First-principles data

At the DFT-HSE06 level, B3AlP3As (Amm2) (at 3 GPa) (remark: without LO-TO splitting) shows a maximum zone-center phonon frequency (no LO-TO splitting) of 739 cm⁻¹.

At the SevenNet-0 (machine-learned potential) level, Ge6SSe3Te2 (Pmm2) (remark: without LO-TO splitting) shows a maximum zone-center phonon frequency (no LO-TO splitting) of 231 cm⁻¹.

At the DFT-HSE06 level, TaMoCo4 (F-43m) (remark: without LO-TO splitting) shows a maximum zone-center phonon frequency (no LO-TO splitting) of 391 cm⁻¹.

At the DFT-HSE06 level, Ba3SrNb2O9 (P-3m1) (-4.5% biaxial strain in the (10-10) plane) (remark: without LO-TO splitting) shows a maximum zone-center phonon frequency (no LO-TO splitting) of 878 cm⁻¹.

At the DFT-HSE06 level, AlB2-type chromium diboride (remark: without LO-TO splitting) shows a maximum zone-center phonon frequency (no LO-TO splitting) of 930 cm⁻¹.

At the DFT-PBEsol level, Nb11Os (Immm) (remark: without LO-TO splitting) shows a maximum zone-center phonon frequency (no LO-TO splitting) of 242 cm⁻¹.

At the DFT-PBEsol level, Tl2HgSiSe4 (I-42m) (-1.5% biaxial strain in the (100) plane) (remark: without LO-TO splitting) shows a maximum zone-center phonon frequency (no LO-TO splitting) of 385 cm⁻¹.

At the r2SCAN+rVV10 level, MgGe2I6 (C2/m) (remark: without LO-TO splitting) shows a maximum zone-center phonon frequency (no LO-TO splitting) of 230 cm⁻¹.

According to DFT-PBEsol, Pd5Ga (P-62m) (remark: without LO-TO splitting) has a maximum zone-center phonon frequency (no LO-TO splitting) of 228 cm⁻¹.

According to DFT-PBEsol, CdO (cadmium monoxide) (R3m) (remark: without LO-TO splitting) has a maximum zone-center phonon frequency (no LO-TO splitting) of 448 cm⁻¹. As measured, CdO (rocksalt, Fm-3m) has a highest zone-centre phonon of 262 cm⁻¹ (infrared measurements).

At the DFT-PBEsol level, SrCu2Te2 (I4/mmm) (-2.4% uniaxial strain along [100]) (remark: without LO-TO splitting) shows a maximum zone-center phonon frequency (no LO-TO splitting) of 150 cm⁻¹.

According to HISS, VRuNi2 (P4/mmm) (remark: without LO-TO splitting) has a maximum zone-center phonon frequency (no LO-TO splitting) of 286 cm⁻¹.

According to HSE03, MgCd3S3Se (P3m1) (at 1 GPa) (remark: without LO-TO splitting) has a maximum zone-center phonon frequency (no LO-TO splitting) of 328 cm⁻¹.

According to DFT-r2SCAN, ScAgSSe (Cm) (remark: without LO-TO splitting) has a maximum zone-center phonon frequency (no LO-TO splitting) of 306 cm⁻¹.

At the DFT-PBEsol level, A15 Mo3Ir (remark: without LO-TO splitting) shows a maximum zone-center phonon frequency (no LO-TO splitting) of 286 cm⁻¹.

According to DFT-r2SCAN, Ca2AuAs (Fm-3m) (remark: without LO-TO splitting) has a maximum zone-center phonon frequency (no LO-TO splitting) of 192 cm⁻¹.

At the HSEsol level, MnAl (manganese aluminum) (P4/mmm) (remark: doubtful; without LO-TO splitting) shows a maximum zone-center phonon frequency (no LO-TO splitting) of 289 cm⁻¹.

At the DFT-PBEsol level, Au2In3Ag (P-4m2) (remark: without LO-TO splitting) shows a maximum zone-center phonon frequency (no LO-TO splitting) of 156 cm⁻¹.

According to PET-OMAD-S (machine-learned potential), Ga3Al2N4P (R3m) (+0.5% biaxial strain in the (10-10) plane) (remark: without LO-TO splitting) has a maximum zone-center phonon frequency (no LO-TO splitting) of 733 cm⁻¹.

According to PET-OMat-S (machine-learned potential), RuIrCu (P4/nmm) (remark: without LO-TO splitting) has a maximum zone-center phonon frequency (no LO-TO splitting) of 235 cm⁻¹.

At the DFT-PBEsol level, Mo2Si3C5 (R3m) (-1.5% uniaxial strain along [0001]) (remark: without LO-TO splitting) shows a maximum zone-center phonon frequency (no LO-TO splitting) of 808 cm⁻¹.

At the PET-OMat-S (machine-learned potential) level, K2NaLiTe2 (P-4m2) (remark: without LO-TO splitting) shows a maximum zone-center phonon frequency (no LO-TO splitting) of 252 cm⁻¹.

According to SevenNet-l3i5 (machine-learned potential), Co2RhNi3Cd6 (Immm) (on the lattice of Co2RhNi3Zn6) (remark: without LO-TO splitting) has a maximum zone-center phonon frequency (no LO-TO splitting) of 301 cm⁻¹.

At the DFT-HSE06 level, Cd6Te5Se (Cm) (+0.75% biaxial strain in the (010) plane) (remark: without LO-TO splitting) shows a maximum zone-center phonon frequency (no LO-TO splitting) of 169 cm⁻¹.

At the DFT-HSE06 level, Rb2ZnGeTe4 (I-42m) (remark: without LO-TO splitting) shows a maximum zone-center phonon frequency (no LO-TO splitting) of 240 cm⁻¹.

At the DFT-r2SCAN level, SrCl4 (P-1) (remark: without LO-TO splitting) shows a maximum zone-center phonon frequency (no LO-TO splitting) of 377 cm⁻¹.

According to DFT-r2SCAN, Ba2BiNbO6 (R-3) (+1% biaxial strain in the (0001) plane) (remark: without LO-TO splitting) has a maximum zone-center phonon frequency (no LO-TO splitting) of 740 cm⁻¹.

According to DFT-r2SCAN, Bi2GeO5 (Cmc2_1) (+1.5% biaxial strain in the (100) plane, other dimensions held) (remark: without LO-TO splitting) has a maximum zone-center phonon frequency (no LO-TO splitting) of 859 cm⁻¹.

According to PET-OMat-S (machine-learned potential), α′-CoFe (remark: without LO-TO splitting) has a maximum zone-center phonon frequency (no LO-TO splitting) of 239 cm⁻¹.

At the DFT-HSE06 level, Co2AlSi (Fm-3m) (+1.6% biaxial strain in the (110) plane, other dimensions held) (remark: without LO-TO splitting) shows a maximum zone-center phonon frequency (no LO-TO splitting) of 362 cm⁻¹.

According to PET-OMat-S (machine-learned potential), MgNbPt2 (P4/mmm) (remark: without LO-TO splitting) has a maximum zone-center phonon frequency (no LO-TO splitting) of 298 cm⁻¹.

At the MACE-MPA-0 (machine-learned potential) level, W2IrNi (Pmm2) (remark: without LO-TO splitting) shows a maximum zone-center phonon frequency (no LO-TO splitting) of 181 cm⁻¹.